Q: What does optB88-vdW give for the Y_Ba defect in double perovskite TaLuBa2O6 (1 of 8 replaced)?
A: The calculated widest gap in the density of states around EF is 3.483 eV and the calculated occupied-unoccupied gap is 0.000 eV.

Task: estimate the r2SCAN result for the Ti_Si defect in ZnSiO3 ilmenite (1 of 8 replaced).
Answer: unit-cell edge length a 4.793 Å, cell length c 13.77 Å, average nearest-neighbor distance at the 6-coordinate dopant site 1.942 Å and relative change in mean atomic volume 1.912 %

Q: What does HSE06 give for the O_N defect (site 3 of 4) in ordered Y3Sc0.5In0.5N4 (No. 10) (1 of 16 replaced)?
A: The ΔE_sub is -2.91 eV.

Q: What does r2SCAN give for the (001) surface of ScNbB3 (Cmcm) (7.8 Å film)?
A: The surface energy is 3.31 J/m^2.

Q: What does PBEsol give for fluorite-type Al2Pt (No. 225)?
A: The formation energy per atom is -0.87 eV per atom.
In the lab, it shows a formation enthalpy of -252 kJ/mol (quoted from the de Boer and Pretorius compilations).

Q: What does HSE06 give for a (10-10)-oriented surface of Ni2Fe (No. 189) (17.6 Å thick) (remark: doubtful: the cells may be in different spin or electronic states, so their differences needn't come from the stated change)?
A: The density of states within about 0.2 eV of the Fermi energy is 0.331 states/eV per atom, the near-EF spin polarization is -29.94 % and the largest atomic spin magnetic moment is 3.361 μB.

Q: What does BLYP give for the (001) surface of Rb2CoF4 (I4/mmm) (6.8 Å film) (remark: doubtful: it includes the strain energy of another functional's geometry)?
A: The surface energy is 0.12 J/m^2.

Task: estimate the HSE06 result for ScAlTe3 (R-3).
Answer: calculated band-gap energy 0.85 eV

Task: estimate the PBEsol result for a (10-10)-oriented surface of CuTi6Te2 (No. 189) (6.1 Å thick).
Answer: work function φ 3.72 eV

Q: What does HSE06 give for the Sr_V defect in ilmenite-type VCuO3 (No. 148) (1 of 8 replaced) (remark: doubtful: it includes the strain energy of another functional's geometry)?
A: The ΔE_sub is 1.14 eV.

Task: estimate the PBEsol result for the Bi_Ru defect in Ru2ZrBa3O9 (No. 194) (1 of 4 replaced).
Answer: ΔE_sub 1.33 eV

Q: What does PBEsol give for Sb substituting for V in VIr3 (Pm-3m) (1 in 8)?
A: The density of states within about 0.4 eV of the Fermi energy is 0.627 states/eV per atom.

Q: What does PBEsol give for the neutral V_N defect in SnGaZr4N2 (No. 187) (32-atom simulation cell)?
A: The density of states within about 0.4 eV of the Fermi energy is 0.501 states/eV per atom.

Task: estimate the BEEF-vdW result for the (100) surface of LaNiSiN (P4/nmm) (7.6 Å film).
Answer: density of states within about 0.2 eV of the Fermi energy 0.590 states/eV per atom

Q: What does HSE06 give for a neutral Y-on-W antisite in YWN3 (R3c) (40-atom cell, from the pure elements) (remark: doubtful: it includes the strain energy of another functional's geometry)?
A: The defect formation energy is 3.68 eV.

Q: What does PBEsol give for the (001) surface of IrRh2 (I41/amd) (5.7 Å film)?
A: The density of states within about 0.2 eV of the Fermi energy is 1.456 states/eV per atom.

Q: What does PBEsol give for ordered Ba0.5Sr0.5Rh3Zn2 (No. 191)?
A: The density of states within about 0.4 eV of the Fermi energy is 1.073 states/eV per atom, the Hill shear modulus is 52.22 GPa, the modulus of elasticity (Hill average) is 137.9 GPa, the elastic constant C11 is 180.9 GPa, the elastic constant C12 is 97.21 GPa and the elastic constant C13 is 91.76 GPa.

Task: estimate the PET-MAD-S 1.6 (machine-learned potential) result for a neutral Ge vacancy in Sr2ZnGeN (P-1) (30-atom cell, from the pure elements).
Answer: defect formation energy 0.34 eV

Task: estimate the MS1 result for the Pb_V defect in karelianite (V2O3) (1 of 16 replaced) (remark: doubtful: it includes the strain energy of another functional's geometry).
Answer: ΔE_sub 5.51 eV

Task: estimate the WC result for a (11-20)-oriented surface of MgLiH3 (No. 148) (9.9 Å thick).
Answer: ionisation energy 5.27 eV

Task: estimate the r2SCAN result for ReTaSi (No. 189).
Answer: unit-cell edge length a 6.836 Å, cell length c 3.277 Å, theoretical density 14.85 g/cm^3, average nearest-neighbor distance 2.530 Å and minimum atomic pair distance r_min 2.419 Å

Q: What does HSE06 give for B substituting for Se (site 2 of 2) in Sc4Se3S (Cmmm) (1 in 12)?
A: The density of states within about 0.4 eV of the Fermi energy is 0.356 states/eV per atom.

Task: estimate the r2SCAN result for SnS (No. 36) (remark: doubtful: it includes the strain energy of another functional's geometry).
Answer: formation energy per atom -0.50 eV per atom
Experimentally, SnS (Pnma) has a formation enthalpy of -100 kJ/mol.

Q: What does LDA give for Ni3Pd2Co2 (No. 44)?
A: The density of states within about 0.2 eV of the Fermi energy is 1.161 states/eV per atom, the near-EF spin polarization is -74.46 % and the largest atomic spin magnetic moment is 1.785 μB.